DFT results

InGaSe$_{2}$ [No. 187] by optB86b-vdW -> volume 27.3 Å³/atom
Sc$_{2}$AlB$_{3}$N$_{6}$ [No. 156] by LDA -> volume 10.3 Å³/atom
HfO2 [P3121] by r2SCAN -> energy relative to the rutile structure 377.8 meV/atom
Zn$_{2}$TeS [No. 123] by PBE -> theoretical band gap 0.00 eV; vs experiment: ZnS0.5Te0.5 (alloy): band gap 2.36 eV
PbGeSSe [No. 31], shear strain of +3% between the [001] and [100] directions by RPBE -> mean electron mass 0.21 m_e
Ge2SSe, sheet, +2% uniaxial strain along a shortest lattice vector by CHGNet 0.3.0 (machine-learned potential) (remark: doubtful: it relaxed to a cell whose proportions differ from the given one's by over 8%) -> lowest optical phonon at the zone centre (negative if imaginary) 40.87 cm⁻¹
2H-AgNiO$_{2}$ [No. 194] by PBE -> density 7.045 g/cm³, mean distance to the nearest neighbour 2.002 Å, lattice constant a 2.962 Å, lattice constant c 12.32 Å, mean distance from the Ni site to its 6 nearest neighbours 1.965 Å; vs experiment: a = 2.939, c = 12.25 Å (300 K, neutron powder diffraction)
WCoGe [No. 189], non-spin-polarized by PBEsol -> density of states within about 0.4 eV of the Fermi level 1.139 states/eV per atom
AgGaSeTe [Cc], -2.4% biaxial strain in the (001) plane by PW91 -> mean electron mass 0.04 m_e
BaSrHf2O6 [Cmmm, No. 65] by r2SCAN -> energy of formation -3.63 eV/atom
HfSSe [No. 156], P3m1 ordered phase, 50% dissimilar pairs by MACE-MPA-0+D3(BJ) (machine-learned potential) -> energy relative to the P3m1 order with 25% unlike pairs -3.674 meV/atom
FeCo$_{2}$Ni$_{3}$ [No. 10] by EAM (force field) -> lowest optical phonon at the zone centre (negative if imaginary) 109.2 cm⁻¹
CaGa$_{2}$P$_{2}$ [No. 194], 1 GPa by PBE -> volume 21.1 Å³/atom
WMoSe$_{4}$, two-dimensional (2D) nanosheet, +3% equibiaxial in-plane strain by rSCAN -> mean electron mass 0.36 m_e
WMoSi2C4 [P3m1] by PBEsol -> density of states within about 0.2 eV of the Fermi level 0.395 states/eV per atom
Cd$_{2}$ZnSTe$_{2}$ [No. 156] by PBE -> energy of formation -0.42 eV/atom